Crystal, Space group, System, lab value, Theory, Remark, Result
Ge₆SSe₂Te₃, "P1, No. 1", -, -, HSE06, -, theoretical widest gap in the density of states around E_F 0.668 eV; theoretical HOMO-LUMO gap 0.668 eV
double perovskite Ba₂MgUO₆, -, -, -, HSE06, -, theoretical widest gap in the density of states around E_F 3.981 eV; theoretical HOMO-LUMO gap 3.981 eV
CdSnO3, Pnma, "Ge substituting for Sn, 1 in 8", undoped CdSnO3 (Pnma): optical gap = 3.0 eV (at an unstated temperature), HSE06, -, theoretical widest gap in the density of states around E_F 2.582 eV; theoretical HOMO-LUMO gap 2.582 eV
Cu₂In₂SiS₆, "Cc, No. 9", "neutral antisite In on the Si sublattice, 44-atom cell", -, HSE06, -, theoretical widest gap in the density of states around E_F 1.613 eV; theoretical HOMO-LUMO gap 0.000 eV
KIO₃, "R3c, No. 161", -, "KIO3 (P1): optical gap = 4.02 eV (single crystal, 298 K, optical absorption edge)", r²SCAN, -, theoretical widest gap in the density of states around E_F 3.311 eV; theoretical HOMO-LUMO gap 3.311 eV
AsNbO₄, "Pc, No. 7", "neutral O vacancy (site 2 of 4), 24-atom cell", -, PBEsol, -, theoretical widest gap in the density of states around E_F 1.425 eV; theoretical HOMO-LUMO gap 0.642 eV
Zn2SiO4, I-42d, "Se substituting for Si, 1 in 6", "undoped Zn2SiO4 (willemite, R-3): band gap = 5.4 eV", PBE0-1/3, -, theoretical widest gap in the density of states around E_F 3.924 eV; theoretical HOMO-LUMO gap 3.924 eV
CaAg₂S₂, "P3̄m1, No. 164", "Hg at the Ag position, 1 in 18", -, optB86b-vdW, doubtful, theoretical widest gap in the density of states around E_F 0.432 eV
Zn₂TiO₄, "P4₃22, No. 95", "Cd at the Zn position (4-fold site), 1 in 8", "undoped Zn2TiO4 (cubic inverse spinel, Fd-3m): optical gap = 3.44 eV (direct Tauc plot, phase assigned within multiphase powder, diffuse reflectance Tauc plot)", r²SCAN, -, theoretical widest gap in the density of states around E_F 2.816 eV; theoretical HOMO-LUMO gap 2.816 eV
Ga2Se3, C2/m, "Ge substituting for Ga (4-fold site), 1 in 12", undoped Ga2Se3 (phase not stated): band gap = 1.9 eV, rVV10, -, theoretical widest gap in the density of states around E_F 0.360 eV; theoretical HOMO-LUMO gap 0.000 eV
Sn₄GeSe₁₀, "P3̄m1, No. 164", "neutral Se vacancy (site 5 of 5), 45-atom cell", -, HSE06+D3(BJ), -, theoretical widest gap in the density of states around E_F 0.457 eV; theoretical HOMO-LUMO gap 0.457 eV
chalcopyrite CuAlS₂, -, "Pd at the Al position, 1 in 8", "CuAlS2 (I-42d): band gap = 3.55 eV (as the free exciton's energy, at 10 or 77 K, by photoluminescence, on a single crystal)", r2SCAN+rVV10, "doubtful: the moment doesn't fit the electron count, so bands are partly filled on this k-mesh", theoretical widest gap in the density of states around E_F 1.722 eV; theoretical HOMO-LUMO gap 0.000 eV
Cd₅SSe₂Te₂, "Cm, No. 8", "P at the Se position (site 1 of 2), 1 in 6", -, HSE06, -, theoretical widest gap in the density of states around E_F 1.261 eV; theoretical HOMO-LUMO gap 0.000 eV
MgCdSTe, P3m1, "Se substituting for Te (site 1 of 3), 1 in 12", -, HSE06, -, theoretical widest gap in the density of states around E_F 1.509 eV; theoretical HOMO-LUMO gap 1.509 eV
CsK₃Au₂Sb₂, "Pm, No. 6", "neutral antisite Au on the K sublattice (site 3 of 3), 32-atom cell", -, B1WC, -, theoretical widest gap in the density of states around E_F 1.672 eV; theoretical HOMO-LUMO gap 1.672 eV
rock-salt ZnO, Fm-3m, -, ZnO (P63mc): band gap = 3.35 eV (300 K), r2SCANh, -, theoretical widest gap in the density of states around E_F 2.557 eV; theoretical HOMO-LUMO gap 2.557 eV
RbPb₂Br₅, "I4/mcm, No. 140", -, optical gap = 3.42 eV (polarized optical absorption edge), DD-RSH-CAM, -, theoretical widest gap in the density of states around E_F 4.764 eV; theoretical HOMO-LUMO gap 4.764 eV
NiRhF₆, "R3̄, No. 148", -, -, HSE06, doubtful, theoretical widest gap in the density of states around E_F 1.950 eV
Y2HfO5, C2/c, -, -, r2SCAN+D3(BJ), -, theoretical widest gap in the density of states around E_F 5.181 eV; theoretical HOMO-LUMO gap 5.181 eV
SbTeBr, "C2/m, No. 12", "Bi at the Te position, 1 in 12", -, M11, -, theoretical widest gap in the density of states around E_F 1.855 eV; theoretical HOMO-LUMO gap 0.000 eV
Al₂PAs, "R3m, No. 160", -, -, TASK, -, theoretical widest gap in the density of states around E_F 2.187 eV; theoretical HOMO-LUMO gap 2.187 eV
K₂SrSnCl₆, "R3, No. 146", -, -, DD-r2SCANH, -, theoretical widest gap in the density of states around E_F 6.155 eV; theoretical HOMO-LUMO gap 6.155 eV
In4Se3S, -, sheet, -, HSE03, -, theoretical widest gap in the density of states around E_F 2.198 eV; theoretical HOMO-LUMO gap 2.198 eV
BaWO₄, "C2/c, No. 15", "Pd at the W position, 1 in 4", -, RS-DDH, doubtful, theoretical widest gap in the density of states around E_F 3.727 eV
K2SrCr2O8, R-3m, -, -, GW (G₀W₀@r2SCAN), -, theoretical widest gap in the density of states around E_F 5.594 eV; theoretical HOMO-LUMO gap 5.594 eV
CsC, "P31m, No. 157", -, -, HSE06, -, theoretical widest gap in the density of states around E_F 4.084 eV; theoretical HOMO-LUMO gap 4.084 eV
In5Al3N8, Pm, "S substituting for N (site 1 of 6), 1 in 16", -, r2SCAN+D3(BJ), -, theoretical widest gap in the density of states around E_F 1.157 eV; theoretical HOMO-LUMO gap 0.000 eV
KNa₂Au₃P₂, "R3̄m, No. 166", "Ge at the P position, 1 in 16", -, r²SCAN, -, theoretical widest gap in the density of states around E_F 0.442 eV; theoretical HOMO-LUMO gap 0.000 eV
Al₆AsSb₅, "Pmm2, No. 25", -, -, HSE06, -, theoretical widest gap in the density of states around E_F 1.471 eV; theoretical HOMO-LUMO gap 1.471 eV
ScAlO3 perovskite, Pnma, "Mo substituting for Al, 1 in 8", -, AK13, -, theoretical widest gap in the density of states around E_F 2.250 eV; theoretical HOMO-LUMO gap 2.250 eV
Cs₂SrPb₂Se₄, "C2/m, No. 12", "neutral Cs interstitial, 27-atom cell", -, HSE06, -, theoretical widest gap in the density of states around E_F 1.507 eV; theoretical HOMO-LUMO gap 0.000 eV
Mg₂ScSbO₆, "R3, No. 146", "neutral Sb vacancy, 40-atom cell", -, r²SCAN, -, theoretical widest gap in the density of states around E_F 2.863 eV; theoretical HOMO-LUMO gap 0.451 eV